We ran PET-OMat-S (machine-learned potential) on orthorhombic RuCoNi2PtAl5 in Amm2 and found that its shear modulus (Hill average) is 71.05 GPa, its Young's modulus (Hill average) is 187.3 GPa, its highest zone-centre vibration of the computed cell is 363.8 cm⁻¹, its energy of mixing from RuCoNi3Al5 and RuCoPt3Al5 in the Amm2 structure is 2.322 meV/atom, its Poisson's ratio (Hill average) is 0.318 and its longitudinal speed of sound in a polycrystal is 5.820 km/s. When triclinic ZrW3O8 in P1 is calculated with PET-OMat-S (machine-learned potential) (remark: doubtful: it relaxed to a cell whose proportions differ from the given one's by over 8%), the shear modulus (Hill average) is 94.82 GPa, the Young's modulus (Hill average) is 248.2 GPa, the highest zone-centre vibration of the computed cell is 698.5 cm⁻¹, the Poisson's ratio (Hill average) is 0.309, the longitudinal speed of sound in a polycrystal is 6.132 km/s and the transverse speed of sound in a polycrystal is 3.227 km/s. When Sc4AlRu3 in Im-3m is calculated with PET-OMat-S (machine-learned potential), the shear modulus (Hill average) is 57.92 GPa, the Young's modulus (Hill average) is 150.0 GPa, the highest zone-centre vibration of the computed cell is 372.2 cm⁻¹, the energy of mixing from ScRu and ScAl in the Pm-3m structure is -39.03 meV/atom, the Poisson's ratio (Hill average) is 0.295 and the longitudinal speed of sound in a polycrystal is 5.673 km/s. We ran DFT-PBEsol on rhombohedral InGaAl2O6 in R3 and found that its shear modulus (Hill average) is 97.81 GPa, its Young's modulus (Hill average) is 248.3 GPa, its elastic constant C11 is 387.4 GPa, its elastic constant C12 is 143.7 GPa, its elastic constant C13 is 76.75 GPa and its elastic constant C33 is 281.8 GPa. We ran PET-OMat-S (machine-learned potential) on monoclinic SnGe2CSi8 in Cm and found that its shear modulus (Hill average) is 51.38 GPa, its Young's modulus (Hill average) is 127.6 GPa, its highest zone-centre vibration of the computed cell is 654.0 cm⁻¹, its Poisson's ratio (Hill average) is 0.242, its Vickers hardness (empirical estimate) is 7.758 GPa and its longitudinal speed of sound in a polycrystal is 6.599 km/s. When InSb-I is calculated with DFT-PBEsol (remark: doubtful: the k-mesh, or the interpolation on it, may be too coarse), the shear modulus (Hill average) is 13.10 GPa, the Young's modulus (Hill average) is 35.64 GPa, the elastic constant C11 is 56.32 GPa, the elastic constant C12 is 35.73 GPa, the elastic constant C44 is 15.39 GPa and the Poisson's ratio (Hill average) is 0.360. Measurements on it find a shear modulus of 23 GPa (isotropic average), a Young's modulus of 61.9 GPa (zincblende, isotropic polycrystal average), a C11 of 69.18 GPa (zincblende, extrapolated to 0 K from 4.2 K, at 10 MHz, ultrasound), a C12 of 37.35 GPa (zincblende, 298 K), a C44 of 30.71 GPa (single crystal, 300 K) and a Poisson's ratio of 0.298 (isotropic average of measured elastic constants). When Bi3SbSe2Te4 in Pm is calculated with MACE-MPA-0+D3(BJ) (machine-learned potential), the shear modulus (Hill average) is 17.52 GPa and the Young's modulus (Hill average) is 45.16 GPa. We ran DFT-PBEsol on W2MoSi6 in C222 (remark: doubtful) and found that its shear modulus (Hill average) is 158.8 GPa, its Young's modulus (Hill average) is 387.5 GPa, its Poisson's ratio (Hill average) is 0.220, its longitudinal speed of sound in a polycrystal is 7.102 km/s, its transverse speed of sound in a polycrystal is 4.255 km/s and its elastic Debye temperature is 591.6 K. We ran SevenNet-0 (machine-learned potential) on cubic Be4TiV in F-43m and found that its shear modulus (Hill average) is 55.31 GPa, its Young's modulus (Hill average) is 144.6 GPa, its elastic constant C11 is 201.7 GPa, its elastic constant C12 is 86.36 GPa and its elastic constant C44 is 53.78 GPa. When W3S4Se2 in Cm is calculated with PBE+D3(BJ), the shear modulus (Hill average) is 46.68 GPa, the Young's modulus (Hill average) is 112.0 GPa and the Poisson's ratio (Hill average) is 0.200. When Fe2PtNi9 in P4/mmm is calculated with PET-OMat-S (machine-learned potential), the shear modulus (Hill average) is 90.99 GPa, the Young's modulus (Hill average) is 234.8 GPa, the elastic constant C11 is 260.0 GPa, the elastic constant C12 is 149.5 GPa, the elastic constant C13 is 149.0 GPa and the elastic constant C33 is 262.0 GPa. We ran MACE-MPA-0 (machine-learned potential) on triclinic Sn3Si2GeO12 in P1 and found that its shear modulus (Hill average) is 17.10 GPa, its Young's modulus (Hill average) is 41.35 GPa, its highest zone-centre vibration of the computed cell is 974.1 cm⁻¹, its energy of mixing from SnSiO4 and SnGeO4 in the P2 structure is 1.919 meV/atom, its Poisson's ratio (Hill average) is 0.209 and its longitudinal speed of sound in a polycrystal is 3.466 km/s.